First-principles data

SnCd<sub>2</sub>Sr<sub>3</sub>Ge (C2/m) / DFT (r2SCAN) / volumetric mass density 5.012 g/cm3 / ⟨d<sub>NN</sub>⟩ 3.014 Å / lattice parameter a 6.745 Å / unit-cell edge length b 19.81 Å / c lattice constant 6.740 Å / angle between the a and c axes of the conventional cell 92.34 °
ZrFe<sub>2</sub>Cu<sub>6</sub>S<sub>8</sub> (P-4m2) / DFT (r2SCAN) (remark: not the ground state) / volumetric mass density 4.565 g/cm3 / ⟨d<sub>NN</sub>⟩ 2.298 Å / lattice parameter a 7.606 Å / c lattice constant 5.287 Å / average Zr-site bond length (4 nearest neighbors) 2.433 Å
Ni<sub>6</sub>PdIr<sub>2</sub>Pt<sub>3</sub> (Pmm2) / DFT-PBEsol / volumetric mass density 15.62 g/cm3 / ⟨d<sub>NN</sub>⟩ 2.573 Å / lattice parameter a 3.658 Å / unit-cell edge length b 3.751 Å / c lattice constant 11.06 Å / average Pt-site bond length (12 nearest neighbors) 2.616 Å
W<sub>2</sub>N<sub>3</sub>Br<sub>3</sub> (Pm) / r2SCAN+rVV10 / volumetric mass density 7.139 g/cm3 / ⟨d<sub>NN</sub>⟩ 2.207 Å / lattice parameter a 4.976 Å / unit-cell edge length b 3.137 Å / c lattice constant 9.707 Å / angle between the a and c axes of the conventional cell 94.43 °
C<sub>2</sub>H<sub>6</sub>Cu (P2<sub>1</sub>/c) / r2SCAN+D3(BJ) / volumetric mass density 2.322 g/cm3 / ⟨d<sub>NN</sub>⟩ 1.189 Å / lattice parameter a 3.751 Å / unit-cell edge length b 5.972 Å / c lattice constant 6.391 Å / angle between the a and c axes of the conventional cell 110.8 °
PbCs<sub>2</sub>F<sub>2</sub>Br<sub>4</sub> (C2/m) / hybrid DFT (HSE06) / volumetric mass density 4.229 g/cm3 / ⟨d<sub>NN</sub>⟩ 2.555 Å / lattice parameter a 13.45 Å / unit-cell edge length b 7.728 Å / c lattice constant 7.787 Å / angle between the a and c axes of the conventional cell 126.3 °
Pd<sub>3</sub>CuSr<sub>2</sub>P<sub>4</sub> (P-4m2) / DFT (r2SCAN) / volumetric mass density 6.318 g/cm3 / ⟨d<sub>NN</sub>⟩ 2.612 Å / lattice parameter a 4.277 Å / c lattice constant 9.799 Å / average first-shell bond length around the Pd site 2.452 Å
Al<sub>2</sub>Mo<sub>5</sub>C<sub>2</sub>N (R-3m) / DFT (r2SCAN) / volumetric mass density 7.495 g/cm3 / ⟨d<sub>NN</sub>⟩ 2.248 Å / lattice parameter a 2.995 Å / c lattice constant 48.93 Å / average first-shell bond length around the Mo site 2.134 Å
LiAg3 (Pm-3m) / DFT-PBEsol / volumetric mass density 8.619 g/cm3 / ⟨d<sub>NN</sub>⟩ 2.824 Å / lattice parameter a 3.993 Å / average Li-site bond length (12 nearest neighbors) 2.824 Å
ZrO<sub>2</sub> (C2/m) / DFT (r2SCAN) / volumetric mass density 4.584 g/cm3 / ⟨d<sub>NN</sub>⟩ 2.008 Å / lattice parameter a 13.27 Å / unit-cell edge length b 3.987 Å / c lattice constant 7.063 Å / angle between the a and c axes of the conventional cell 107.2 ° [experimental value: ZrO2 (monoclinic, P21/c): density 5.73 g/cm³ (free from Hf)]
PdBaF<sub>5</sub> (Immm) / DFT (r2SCAN) / volumetric mass density 4.272 g/cm3 / ⟨d<sub>NN</sub>⟩ 2.066 Å / lattice parameter a 4.390 Å / unit-cell edge length b 6.715 Å
SnIr (R-3m) / DFT (r2SCAN) / volumetric mass density 14.40 g/cm3 / ⟨d<sub>NN</sub>⟩ 2.750 Å / lattice parameter a 3.179 Å / c lattice constant 12.28 Å / shortest distance between iridium and a neighbouring atom 2.750 Å
Pd<sub>4</sub>NiRh (Amm2) / DFT (r2SCAN) / volumetric mass density 11.31 g/cm3 / ⟨d<sub>NN</sub>⟩ 2.673 Å / lattice parameter a 4.486 Å / unit-cell edge length b 2.734 Å / c lattice constant 14.06 Å / average Rh-site bond length (12 nearest neighbors) 2.745 Å
MnPtCoGe (F-43m) / DFT (r2SCAN) / volumetric mass density 11.54 g/cm3 / ⟨d<sub>NN</sub>⟩ 2.613 Å / lattice parameter a 6.034 Å / average Pt-site bond length (8 nearest neighbors) 2.613 Å
MgBaAsF (P4/nmm) / DFT (r2SCAN) / volumetric mass density 4.584 g/cm3 / ⟨d<sub>NN</sub>⟩ 2.664 Å / lattice parameter a 4.393 Å / average Mg-site bond length (8 nearest neighbors) 2.892 Å [experimental value: a = 4.386, c = 9.592 Å (LaOAgS-type (1111) tetragonal, 293 K, powder XRD)]
Ni<sub>6</sub>PtPd<sub>3</sub> (Cm), ordered, space group Cm, 36% unlike pairs / DFT (r2SCAN) / volumetric mass density 11.41 g/cm3 / ⟨d<sub>NN</sub>⟩ 2.497 Å / lattice parameter a 15.34 Å / unit-cell edge length b 5.327 Å / c lattice constant 6.344 Å / angle between the a and c axes of the conventional cell 103.5 °
AlB<sub>4</sub>P<sub>5</sub> (R3m) / DFT (r2SCAN) / volumetric mass density 2.829 g/cm3 / ⟨d<sub>NN</sub>⟩ 1.996 Å / lattice parameter a 3.315 Å / c lattice constant 41.65 Å / average Al-site bond length (4 nearest neighbors) 2.251 Å
MnPt7 (I4/mmm), +1.5% uniaxial strain along [001] / DFT-PBEsol / volumetric mass density 19.83 g/cm3 / average transverse strain -0.552 %
Al<sub>2</sub>SSe<sub>2</sub> (P-3m1) / rev-vdW-DF2 / volumetric mass density 3.884 g/cm3 / ⟨d<sub>NN</sub>⟩ 2.486 Å / lattice parameter a 3.620 Å / c lattice constant 9.189 Å / average Al-site bond length (6 nearest neighbors) 2.557 Å
Ge4Sn3Se2Te5 (R3m) / DFT-PBEsol / volumetric mass density 6.379 g/cm3 / ⟨d<sub>NN</sub>⟩ 2.900 Å / lattice parameter a 4.208 Å / c lattice constant 73.45 Å / average Ge-site bond length (6 nearest neighbors) 2.931 Å
In<sub>2</sub>YRbI<sub>6</sub> (R3) / hybrid DFT (HSE06) / volumetric mass density 3.922 g/cm3 / ⟨d<sub>NN</sub>⟩ 3.179 Å / lattice parameter a 8.677 Å / c lattice constant 22.70 Å / average Rb-site bond length (6 nearest neighbors) 3.697 Å
Ni<sub>7</sub>Zr (P-6m2) / DFT (r2SCAN) / volumetric mass density 8.912 g/cm3 / ⟨d<sub>NN</sub>⟩ 2.473 Å / lattice parameter a 5.114 Å / c lattice constant 4.130 Å / average Zr-site bond length (12 nearest neighbors) 2.578 Å
Ti2GaAl3 (R-3m) / DFT (r2SCAN) / volumetric mass density 4.368 g/cm3 / ⟨d<sub>NN</sub>⟩ 2.686 Å / lattice parameter a 5.120 Å / c lattice constant 12.38 Å / average Ti-site bond length (16 nearest neighbors) 3.022 Å
Ta<sub>3</sub>P<sub>4</sub> (Immm) / DFT (r2SCAN) / volumetric mass density 10.21 g/cm3 / ⟨d<sub>NN</sub>⟩ 2.537 Å / lattice parameter a 3.293 Å / unit-cell edge length b 3.319 Å / c lattice constant 19.84 Å / average first-shell bond length around the P site 2.534 Å
AgCdCO<sub>3</sub>H (P-6m2) / DFT (r2SCAN) / volumetric mass density 5.496 g/cm3 / ⟨d<sub>NN</sub>⟩ 1.622 Å / lattice parameter a 5.161 Å / c lattice constant 3.685 Å / average Ag-site bond length (6 nearest neighbors) 2.498 Å
In<sub>2</sub>PbTe<sub>4</sub> (I422) / hybrid DFT (HSE06) / volumetric mass density 6.474 g/cm3 / ⟨d<sub>NN</sub>⟩ 2.910 Å / lattice parameter a 8.271 Å / c lattice constant 7.104 Å / average Pb-site bond length (8 nearest neighbors) 3.501 Å
GaZn<sub>3</sub>Ag<sub>4</sub>Ca<sub>2</sub> (P-4m2) / DFT (r2SCAN) / volumetric mass density 6.384 g/cm3 / ⟨d<sub>NN</sub>⟩ 2.717 Å / lattice parameter a 4.174 Å / c lattice constant 11.61 Å / average first-shell bond length around the Ag site 2.635 Å
WO2 (Pbcn) / DFT (r2SCAN) / volumetric mass density 10.87 g/cm3 / ⟨d<sub>NN</sub>⟩ 2.003 Å / lattice parameter a 4.905 Å / unit-cell edge length b 5.697 Å / c lattice constant 4.718 Å / average W-site bond length (6 nearest neighbors) 2.028 Å [experimental value: WO2 (P21/c): density 11.05 g/cm³]
ZnWO4 (I41/a) / hybrid DFT (HSE06) / volumetric mass density 7.503 g/cm3 / ⟨d<sub>NN</sub>⟩ 1.838 Å / lattice parameter a 4.820 Å / c lattice constant 11.94 Å / average Zn-site bond length (8 nearest neighbors) 2.348 Å [experimental value: ZnWO4 (sanmartinite (wolframite type), P2/c): density 7.872 g/cm³ (298 K, X-ray density, X-ray diffraction)]
Al<sub>3</sub>MnNi<sub>2</sub>Y<sub>3</sub> (P-62m) / DFT (r2SCAN) / volumetric mass density 5.112 g/cm3 / ⟨d<sub>NN</sub>⟩ 2.731 Å / lattice parameter a 6.983 Å / c lattice constant 4.000 Å / average Mn-site bond length (6 nearest neighbors) 2.633 Å
SnIn<sub>2</sub>Pt<sub>4</sub>Ca (R-3m) / DFT-PBEsol / volumetric mass density 13.28 g/cm3 / ⟨d<sub>NN</sub>⟩ 2.744 Å / lattice parameter a 4.691 Å / c lattice constant 23.01 Å / average first-shell bond length around the Pt site 3.008 Å
FeMnNi<sub>2</sub> (Pmm2) / DFT-PBEsol / volumetric mass density 8.879 g/cm3 / ⟨d<sub>NN</sub>⟩ 2.442 Å / lattice parameter a 3.468 Å / unit-cell edge length b 3.547 Å / c lattice constant 10.41 Å